Within DD-r2SCANH, MgBe3Po4 (space group P-43m) is found to have a calculated energy gap of 2.35 eV.
Ba3La3YO9 (space group R3) was studied in r2SCAN, where its calculated energy gap equals 3.44 eV.
Within r2SCAN+rVV10, the (101) surface of RhCu4Al5 (space group P4/m) (10.9 Å thin film) is found to have a calculated energy gap of 0.00 eV.
In the lab, bulk In2O3 (corundum type, R-3c) shows a band gap of 3.0 eV (approximate). The (11-20) surface of corundum-type In2O3 (space group R-3c) (5.5 Å film) was studied in PBEsol, where its calculated energy gap equals 0.91 eV.
Within PBEsol, the (010) surface of In4GaTe5 (space group Immm) (9.2 Å thin film) is found to have a calculated energy gap of 0.00 eV.
When BaS3 (P-421m) is measured, the band gap is 2.51 eV (nanostructure, diffuse reflectance). Within HISS, the (100) surface of BaS3 (space group Aea2) (6.8 Å film) is found to have a calculated energy gap of 2.75 eV.
Within HSE06, Sn4SO7 (space group R3) is found to have a calculated energy gap of 1.39 eV.
A slab cut parallel to the (100) plane of Ba3Al2Sn2 (slab thickness of about 11 Å) was studied in HSE06, where its calculated energy gap equals 0.00 eV.
The (100) surface of LaPtPdGa2 (space group P4/nmm) (8.6 Å thin film) was studied in r2SCAN, where its calculated energy gap equals 0.00 eV.
Within HSE06, a (110) film of TiRuRhZn (about 9 Å thick) is found to have a calculated energy gap of 0.00 eV.
FePd3Au (space group C2/c) was studied in HSE06, where its calculated energy gap equals 0.00 eV.
A slab cut parallel to the (010) plane of CaZrO3 (calcium zirconium oxide) (thickness: approx. 10 Å, indexing: ordered cell) was studied in HISS, where its calculated energy gap equals 3.31 eV.
A slab cut parallel to the (110) plane of PdCuZnAl (slab thickness of about 11 Å) was studied in HSEsol, where its calculated energy gap equals 0.00 eV.
The (100) surface of In2Ga3As2Sb3 (space group Imm2) (4.3 Å thin film) was studied in HISS, where its calculated energy gap equals 1.37 eV.
Within r2SCAN, the (11-20) surface of Rb5AgAs2 (space group R-3m) (8.9 Å thin film) (remark: doubtful: the gap is so narrow that the bands may be crossed or inverted) is found to have a calculated energy gap of 0.11 eV.
A slab cut parallel to the (110) plane of HfIrSn (slab thickness of about 9 Å) was studied in PBEsol, where its calculated energy gap equals 0.00 eV.
Within r2SCAN, a slab cut parallel to the (110) plane of MgAgBi (~12 Å thick, outermost Ag replaced by Cu) is found to have a calculated energy gap of 0.00 eV.
The (10-10) surface of Mg3Y3Au2Cu (space group P-62m) (13.0 Å thin film) was studied in r2SCAN+SOC, where its calculated energy gap equals 0.00 eV.
Hf2TiN (space group Immm) was studied in TASK, where its calculated energy gap equals 0.00 eV.
Experiment gives bulk Ga0.5In0.5As (alloy, F-43m) a band gap of 0.81 eV. Within HISS, the (100) surface of InGaAs2 (space group P-4m2) (6.2 Å film) is found to have a calculated energy gap of 0.97 eV.
Within HISS, the (11-20) surface of Zr2GaC (space group R3m) (4.9 Å thin film) is found to have a calculated energy gap of 0.00 eV.
Within HSE03, VMo4 (space group C2/m) is found to have a calculated energy gap of 0.00 eV.
Within HSE06, the (100) surface of FrK2NbO4 (space group I-42m) (9.7 Å thin film) is found to have a calculated energy gap of 4.13 eV.
An atomically thin sheet of Mo5Se8Te2 (space group Cm) (number of layers: 1) was studied in HSE06, where its calculated energy gap equals 1.85 eV.
Within HSE06, the (001) surface of LuNiAl2 (space group Cmcm) (6.8 Å thin film) is found to have a calculated energy gap of 0.00 eV.
The (10-10) surface of Hf5In (space group P-62m) (14.1 Å thin film) was studied in BEEF-vdW, where its calculated energy gap equals 0.00 eV.
The (100) surface of LaAg2Al2 (space group P4/nmm) (13.2 Å thin film) was studied in PBEsol, where its calculated energy gap equals 0.00 eV.
Within HSE12s+SOC, Ca4MgIn3 (space group R-3m) is found to have a calculated energy gap of 0.00 eV.
Within LDA, PtOF2 (space group Pca21) is found to have a calculated energy gap of 0.52 eV.
Within LDA, the (11-20) surface of BaNi3 (space group R-3m) (6.1 Å film) is found to have a calculated energy gap of 0.00 eV.
BaSn2Te3 (space group P-3m1) was studied in HSE06, where its calculated energy gap equals 1.07 eV.
Within HSE06, BeZnSn2As4 (space group I-42m) is found to have a calculated energy gap of 0.82 eV.